At the vdW-DF-cx level, BiLi2PbSb (space group P4mm, #99) shows a DOS near EF (about ±0.2 eV) of 0.439 states/eV per atom.

According to revPBE, a 2D sheet of MoSe2 (+2% biaxial strain in its plane) has an EA of 4.11 eV.

According to PET-OMAD-S (machine-learned potential), AuNa4Tl3 (space group P-4m2, #115) (remark: without LO-TO splitting) has a highest optical phonon frequency at Γ of 191 cm-1.

At the PBE+D3(BJ) level, PtS2Se2V (space group Pm, #6) (remark: doubtful) shows a DOS near EF (about ±0.2 eV) of 0.285 states/eV per atom and a DOS spin polarization near EF of 57.04 %.

According to SevenNet-0 (machine-learned potential), GeSi7 (space group I-42m, #121) (-0.5% biaxial strain in the (001) plane) has an energy difference ΔE with respect to the unstrained lattice of 0.482 meV per atom and an average in-plane normal stress (+ tensile, − compressive) of -0.742 GPa.

At the GGA-PBEsol level, Ca2Ni6P5 (space group I4/mmm) (at 2 GPa) shows a volume of 13.1 Å³ per atom.

At the r²SCAN level, AlInLi2Se4 (space group I-4, #82) shows a calculated electronic band gap of 2.78 eV.

At the PBE+D3(BJ) level, MoS6Se2W3 (space group Imm2, #44) (-2% biaxial strain in the (010) plane) (remark: doubtful) shows a conduction-band effective mass of 0.50 m0.

According to GGA-PBE, HfTiO4 (space group P21) (+0.5% uniaxial strain along [100]) has a calculated Eg (direct) of 2.569 eV.

According to SevenNet-0 (machine-learned potential), cubic AsGa (-0.8% uniaxial strain along [110]) has an energy difference ΔE with respect to the unstrained lattice of 0.343 meV per atom and a uniaxial tensile stress (negative in compression) of -0.577 GPa.

At the PET-OMat-S (machine-learned potential) level, GeN4SnZn2 (space group Pc, #7) (+2% uniaxial strain along [100]) shows a volume of 13.0 Å³ per atom.

At the optB88-vdW level, Ge2Si8Ta2W3 (space group Fmm2, #42) (+2% biaxial strain in the (001) plane) shows a calculated electronic band gap of 0.00 eV.

At the GGA-PBEsol level, CNTiW (space group P-3m1, #164) (-0.75% biaxial strain in the (0001) plane) shows a volume of 10.0 Å³ per atom.

At the mBJ level, Ga2PAs (space group Pmn21) (+1% biaxial strain in the (001) plane) (remark: doubtful) shows a conduction-band effective mass of 0.22 m0.

At the PET-OMat-S (machine-learned potential) level, cubic perovskite O3SrTi (+1.2% uniaxial strain along [111]) shows an energy difference ΔE with respect to the unstrained lattice of 1.482 meV per atom and a uniaxial tensile stress (negative in compression) of 3.169 GPa.

At the GGA-PBEsol level, MnSe (space group P6_3/mmc, #194) (remark: doubtful) shows a lattice parameter c of 6.035 Å. In the lab, it shows a = 3.87, c = 6.3 Å (NiAs type, powder, 4.2 K, neutron diffraction).

According to rigid-ion Morse (force field), ferroelectric orthorhombic O2Zr (-0.8% uniaxial strain along [001]) has a volume of 11.4 Å³ per atom. Experimentally, unstrained O2Zr (Pca21) has a volume of 11.28 Å³/atom (diffraction).

According to r²SCAN, Cl2CuFV (space group C2/m, #12) (at 6 GPa) has a cell parameter a of 7.850 Å, a b lattice parameter of 6.571 Å, a lattice parameter c of 6.556 Å, a calculated density of 4.200 g/cm^3, an average nearest-neighbor distance ⟨dNN⟩ of 2.204 Å and a smallest first-neighbour distance of copper of 2.366 Å.

At the GGA-PBEsol level, AgCoMo6 (space group Pm-3, #200) (+1.6% biaxial strain in the (001) plane, other dimensions held) shows an average nearest-neighbor distance ⟨dNN⟩ of 2.482 Å, a smallest first-neighbour distance of cobalt of 2.735 Å and a longest Co bond length in the first coordination shell of 2.767 Å.

According to MACE-MPA-0+D3(BJ) (machine-learned potential), Br4K6O (space group R-3c, #167) has a volume of 32.3 Å³ per atom.

According to SCAN, AgPd3Sn (space group R3m, #160) (remark: doubtful: it includes the strain energy of another functional's geometry) has a formation energy from the elements of 0.06 eV/atom.

At the PET-OMAD-S+D3(BJ) (machine-learned potential) level, cubic perovskite CsI3Pb (at 4 GPa) (remark: without LO-TO splitting) shows a highest optical phonon frequency at Γ of 160 cm-1.

According to r²SCAN, NWZr (space group Cm, #8) has a formation energy from the elements of -0.85 eV/atom.

At the GGA-PBEsol level, CdNi2O4 (space group Fd-3m, #227) shows a cell parameter a of 8.447 Å, a calculated density of 6.476 g/cm^3, an average nearest-neighbor distance ⟨dNN⟩ of 1.977 Å, a smallest first-neighbour distance of oxygen of 1.950 Å and a longest O bond length in the first coordination shell of 2.137 Å.